Calculated properties

With GGA-PBEsol, we obtain for TaNbC in P3m1 (P3m1 order with 33% unlike pairs) a formation energy of -0.61 eV/atom.
Calculations on Ta₆Ti in R3̄ (biaxial ε_∥ = +0.75%, (0001) plane) with GGA-PBEsol yield a lattice constant a of 12.35 Å, a lattice constant c of 2.797 Å, a density of 15.28 g/cm³, a mean distance to the nearest neighbour of 2.797 Å, a shortest distance from Ta to its first shell of neighbours of 2.797 Å and a longest distance from Ta to its first shell of neighbours of 2.868 Å.
With GGA-PBE, we obtain for Pd3Nb2S8 in Pbam a density of 4.515 g/cm³, a mean distance to the nearest neighbour of 2.372 Å, a lattice constant a of 10.79 Å, a lattice constant b of 14.91 Å, a lattice constant c of 3.482 Å and a mean distance from the S site to its first shell of neighbours of 2.436 Å.
Calculations on Ga4Se3S in P3m1 with PET-OMAD-S+D3(BJ) (machine-learned potential) yield a volume of 22.2 Å³/atom.
Calculations on InGaP2 in P3m1 (-3% biaxial strain in the (0001) plane) with GGA-PBEsol (remark: without LO-TO splitting) yield a highest zone-center phonon of 380 cm-1. In the lab, unstrained InGaP2 (alloy, F-43m) shows a highest zone-centre phonon of 372 cm⁻¹ (infrared transmission).
Calculations on C49 TiGe₂ with SCAN yield a density of states within about 0.2 eV of the Fermi level of 0.305 states/eV per atom.
With PBE+D3(BJ), we obtain for P₂OTe₂ in P4/nmm a density of 5.637 g/cm³, a mean distance to the nearest neighbour of 2.383 Å, a lattice constant a of 3.716 Å, a lattice constant c of 14.21 Å and a mean distance from the P site to its first shell of neighbours of 2.415 Å.
With optB88-vdW, we obtain for ordered Si₀.₅Ge₀.₅ in R3m a theoretical smallest direct gap of 0.667 eV.